First-principles data

rhombohedral ordered Mg0.5Zn0.5Te (R3m), under uniaxial strain of -1.5% in the [11-20] direction, other dimensions fixed | vdW-DF-cx | computed bandgap 1.41 eV
tetragonal ordered Al0.5Ga0.5N (P4/mmm), uniaxial strain ∥ [110]: -0.5% | r²SCAN | min. optical phonon freq. at Γ (imag. as negative) 230.8 1/cm | relative permittivity εr (electronic contribution, averaged over directions) 5.893 [measured: Al0.5Ga0.5N (alloy, P63mc): electronic permittivity 4.4 (film, in the basal plane, infrared ellipsometry)]
trigonal zirconium ditelluride (P-3m1) | rev-vdW-DF2 | min. optical phonon freq. at Γ (imag. as negative) 99.39 1/cm
orthorhombic O1 S1 V1 (Pmn21) | GGA-PBEsol | theoretical density 4.148 g cm⁻³ | mean nearest-neighbour (NN) spacing 1.978 angstrom | lattice parameter a 2.964 angstrom | cell parameter along the b axis 5.381 angstrom | c-axis lattice parameter 4.970 angstrom | average nearest-neighbor distance at the 2-coordinate S site 2.251 angstrom
tungsten disulfide, two-dimensional (2D) nanosheet, in the WSe2 lattice | GGA-PBE | mean nearest-neighbour (NN) spacing 2.451 angstrom | separation of the outermost nuclei along the surface normal 3.054 angstrom | average nearest-neighbor distance at the 3-coordinate S site 2.451 angstrom
monoclinic Ca3 Cr4 O12 Sr1 (Pm) | PBE+U | V/N 11.1 Å3/atom
tetragonal Ba1 Hf1 O6 Sr1 Ti1 (I-4) | GW (G₀W₀@PBEsol) | computed bandgap 4.33 eV
orthorhombic Co1 Ni3 (Cmmm), +1% equibiaxial strain in (001) | r²SCAN | DOS within ~0.2 eV of EF 0.981 states/eV per atom | ⟨vF⟩ 3.112 10⁵ m/s | DOS spin polarization near EF -73.44 % | largest atomic spin magnetic moment 1.926 μB [measured: unstrained Co1 Ni3 (Fm-3m): ordered moment 1.9 μB (for Co, neutron diffraction)]
rhombohedral Cd1 S1 Sn1 Te1 (R3m) | r²SCAN | ΔHf -0.40 eV/atom
nitratine (NaNO3) (R-3c), +0.75% biaxial strain in the (0001) plane | HSE06@PBE | computed bandgap 5.20 eV
AlNbO4 (I-4m2) | GGA-PBE (remark: doubtful) | CBM effective mass 0.55 m_0
Pb2FeTaO6 (Pmm2), -2% biaxial strain in the (010) plane | rSCAN (remark: not the ground state) | DOS within ~0.2 eV of EF 0.131 states/eV per atom | DOS spin polarization near EF -66.74 % | largest atomic spin magnetic moment 4.046 μB [measured: unstrained Pb2FeTaO6 (alloy, R3m): ordered moment 3.08 μB (for Fe, 10 K, neutron powder diffraction)]
tetragonal Mn1 Pt1 (P4/mmm) | GGA-PBEsol (remark: doubtful: the run may have ended in a false, metastable or unconverged electronic or spin state) | V/N 14.0 Å3/atom [measured: volume 14.66 Å³/atom (diffraction)]
RuO2 (P42/mnm) | LDA | DOS within ~0.2 eV of EF 0.547 states/eV per atom | Hill-averaged shear modulus GH 89.29 GPa | Hill-averaged Young's modulus 244.5 GPa | stiffness matrix element C11 331.6 GPa | stiffness matrix element C12 306.8 GPa | stiffness matrix element C13 238.4 GPa
HfZrGe2O8 (I-4), +1.5% biaxial strain in the (100) plane | GGA-PBEsol | E(ε) − E(0) 5.305 meV atom⁻¹ | average in-plane stress (tensile positive) 5.359 GPa
rhombohedral C2 N3 Nb3 Zr2 (R3m), pressure: 3 GPa | r²SCAN | DOS within ~0.2 eV of EF 0.324 states/eV per atom